Simulation summary

Crystal, Symmetry, Case, Theory, Remark, Cell volume per atom [A^3/atom], measured
TiCu, "P-6m2, No. 187", at a pressure of 5 GPa, EAM (force field), doubtful: it relaxed to a cell whose proportions differ from the given one's by over 8%, 14.4, TiCu (P4/mmm) at ambient pressure: volume = 14.08 Å³/atom (diffraction)
NiAuIn, "P3m1, No. 156", -, SevenNet-0 (machine-learned potential), -, 16.7, -
ordered Sc₀.₇₅Al₀.₂₅N, "C2/m, No. 12", -2.4% (001) biaxial strain, LDA, -, 9.9, -
ordered Sc₀.₅Al₀.₅N, "P3m1, No. 156", -, PET-OMat-S (machine-learned potential), -, 12.6, -
LiTiV₂O₆, "Cm, No. 8", -, PET-OMat-S (machine-learned potential), -, 11.0, -
PtSn₄, "Ccce, No. 68", +1.5% (001) biaxial strain, r²SCAN, -, 24.4, unstrained PtSn4 (Ccce): volume = 23.39 Å³/atom (diffraction)
ordered Mg₀.₅Zn₀.₅O, "Cm, No. 8", -, rigid-ion Morse (force field), -, 11.8, -
Co2Cu3, R-3m, -, MACE-MPA-0 (machine-learned potential), -, 11.5, -
MoAg, Cmmm, -, PW91, doubtful: it relaxed to a cell whose proportions differ from the given one's by over 8%, 16.5, -
ordered W₀.₈Mo₀.₂N, "P-6m2, No. 187", +2% strain applied along the [0001] axis, PET-OMAD-S (machine-learned potential), -, 10.1, -
ZnHgSeTe, "P3m1, No. 156", -, GGA-PBEsol, -, 28.4, -
Cd₂PI, "P3m1, No. 156", -, rev-vdW-DF2, -, 31.9, -
Li₂ScTa, "Pmm2, No. 25", -, vdW-DF2, -, 19.7, -
Nb₃MoS₈, "Pmm2, No. 25", +2% strain applied along the [001] axis, vdW-DF-C09, -, 18.7, -
Cu6InSn, P4/mmm, -1% biaxial strain in the (001) plane, PBE+D3(BJ), -, 13.9, -
ordered Cd₀.₂₅Zn₀.₇₅O, "R3m, No. 160", -1.5% (0001) biaxial strain, MACE-MPA-0+D3(BJ) (machine-learned potential), -, 12.9, -
Ni₄CuSn₅, "P4/m, No. 83", -, TPSS, -, 16.5, -
InBiGaAlSb₄, "Aem2, No. 39", -1% (100) biaxial strain, PET-OMat-S (machine-learned potential), -, 35.0, -
InGa₂BSb₄, "Pmm2, No. 25", -, GGA-PBEsol, -, 27.0, -
ordered Si₀.₅Ge₀.₅, "R-3m, No. 166", +1% strain applied along the [11-20] axis, Tersoff (force field), -, 21.4, -
YNi₂Al₃, "P6/mmm, No. 191", -3% (11-20) biaxial strain, PET-OMat-S (machine-learned potential), -, 15.3, -
BST50 (BaSrTi₂O₆), "Fm-3m, No. 225", +1.5% (110) biaxial strain, rigid-ion Morse (force field), -, 12.7, -
K4BiAsCl12, R-3m, -, MACE-MPA-0 (machine-learned potential), -, 31.9, -
WMo₂, "Fmmm, No. 69", -2% strain applied along the [001] axis, EAM (force field), -, 15.6, -
Sn₂GeSiO₈, "C2, No. 5", -3% strain applied along the [100] axis, RPBE, -, 17.0, -
Sr₂HfTiO₆, "P4/mmm, No. 123", -, GGA-PBEsol, -, 12.8, -
HfRhGe, "P-62m, No. 189", +2.25% (0001) biaxial strain, GGA-PBEsol, -, 16.3, -
HfTi2Si3, Cmmm, -, GGA-PBEsol, -, 15.1, -
SnSi7C8, P3m1, -, GGA-PBEsol, -, 11.0, -
Pb3ZrNb2O9, P4/mmm, -1% biaxial strain in the (001) plane, r²SCAN, -, 13.5, -
Mg₅ZnO₆, "C2/m, No. 12", -, GGA-PBE, -, 9.7, -
CdHgTe2, Pmn21, -, Stillinger-Weber (force field), -, 33.8, -